DFT results

MgGa2GeO6 (space group Imma, No. 74) by r2SCAN meta-GGA => formation energy -2.16 eV/atom
SrNbWO6 (space group Pnma, No. 62) by r2SCAN meta-GGA => formation energy -2.83 eV/atom
VMn4B3(310) surface (space group I4/mcm, No. 140) by r2SCAN meta-GGA => surface energy 2.75 J/m2
MnGaO2(BO3) (space group P2_1/c, No. 14) by r2SCAN+U => theoretical least direct gap 1.80 eV
zirconium oxide (space group Pnma, No. 62), non-spin-polarized by r2SCAN+rVV10 => formation energy -3.78 eV/atom; vs experimental value: ZrO2 (α, P21/c): formation enthalpy = -1097.5 kJ/mol (298 K)
LaRhB (space group P2_13, No. 198) by r2SCAN meta-GGA => volume 17.8 Å³/atom
Co6PdPt(110) surface (space group Fm-3m, No. 225) by DFT (PBEsol) => surface energy 2.56 J/m2
NiHfS3 (space group R-3m, No. 166) by r2SCAN+rVV10 => formation energy -1.24 eV/atom
Fe5Pt3 (space group I4/mmm, No. 139) by r2SCAN meta-GGA => density 13.22 g/cm³, energy above competing phases 43 meV/atom, cohesive energy 5.28 eV/atom, states at Fermi level 0.86 per eV per atom
Sc3HfH8 (space group Cmmm), (130) surface by r2SCAN meta-GGA => surface energy 1.39 J/m2
AlSi2Bi (space group R3m, No. 160) by r2SCAN+rVV10 => formation energy 0.23 eV/atom
STAS (Sr3Al3TaSi2O14) by r2SCAN meta-GGA => formation energy -3.33 eV/atom
Zr6MnRu3Al2O2 (space group P4mm, No. 99) by r2SCAN meta-GGA => shear modulus 81 GPa, Young's modulus 209 GPa
Rh2PtSn (space group Pmmn, No. 59) by r2SCAN meta-GGA => formation energy -0.28 eV/atom
Au7Sn2C (space group Cmce, No. 64) by r2SCAN meta-GGA => net magnetic moment 0.00 μB/atom
tetragonal barium titanium oxide by r2SCAN meta-GGA => volume 13.0 Å³/atom; vs experimental value: volume = 12.86 Å³/atom (diffraction)